compound; symmetry; system; functional; remark; result; experiment
Te2O2SeS; Pm; -; SevenNet-l3i5+D3(BJ) (machine-learned potential); doubtful: it relaxed to a cell whose proportions differ from the given one's by over 8%; cell volume per atom 18 Å3/atom; -
TiMnPd6; P4/mmm; -; DFT (PBEsol); -; wavenumber of the lowest-lying optical phonon at the Brillouin zone centre (negative if imaginary) 106.0 cm^-1; -
Co5Cu2Al7; Cmmm; -; DFT (PBEsol); -; magnetic moment 0.0 μ_B/atom; -
tetragonal Bi2GeTe4; I-4m2, #119; -; AM05; doubtful: it includes the strain energy of another functional's geometry; formation energy per atom 0.0 eV per atom; Bi2GeTe4 (R-3m): formation enthalpy = -114 kJ/mol
cubic PbPd7; Fm-3m, #225; P = 6 GPa; EAM (force field); -; cell volume per atom 16 Å3/atom; -
V2TaNbO8; Cmm2; spins alternating (110) planes; r2SCAN meta-GGA; -; magnetic moment 0.0 μ_B/atom; -
orthorhombic Al2GaCo; Cmcm, #63; (010) in-plane biaxial strain of -3%, no out-of-plane cell relaxation; r2SCAN+rVV10; -; "DOS within ~0.2 eV of E_F 0.314 states/eV per atom; strain-induced change in total energy 22.39 meV per atom; avg. in-plane stress (+ = tension) -9.466 GPa"; -
orthorhombic Cu5Cr; Cmmm, #65; -; r2SCAN meta-GGA; -; "DOS within ~0.2 eV of E_F 0.398 states/eV per atom; spin polarization near E_F -6.47 %; highest spin moment of any atom 3.594 μB"; -
rhombohedral Zr6CSb; R-3, #148; -; r2SCAN meta-GGA; -; DOS within ~0.2 eV of E_F 0.525 states/eV per atom; -
K4Ca4AsP3; Amm2; -; HSE06 hybrid DFT; -; energy relative to the I4mm ordering -0.045 meV per atom; -
tetragonal AlAgYLa; P4mm, #99; -; DFT-LDA; -; "DOS within ~0.2 eV of E_F 0.789 states/eV per atom; mean Fermi speed 2.904 10⁵ m/s"; -
tetragonal Al2MnB2; P4/mbm, #127; -; r2SCAN meta-GGA; -; "shear sound speed (polycrystalline) 4.562 km/s; Debye temperature derived from elastic moduli 701.4 K"; -
monoclinic scandium oxide bromide; C2/m, #12; -; DFT-LDA; -; cell volume per atom 19 Å3/atom; ScOBr (Pmmn): volume = 20.36 Å³/atom (293 K, diffraction)
monoclinic PtBa4OI2; P2/m, #10; -; r2SCAN meta-GGA; -; cell volume per atom 35 Å3/atom; -
BaPbBr; R-3m; -; HSE06+D3(BJ); -; formation energy per atom -1.6 eV per atom; -
MgAg2SnS4; P-42m; -; evGW@r2SCAN; -; theoretical E_g^dir 1.986 eV; -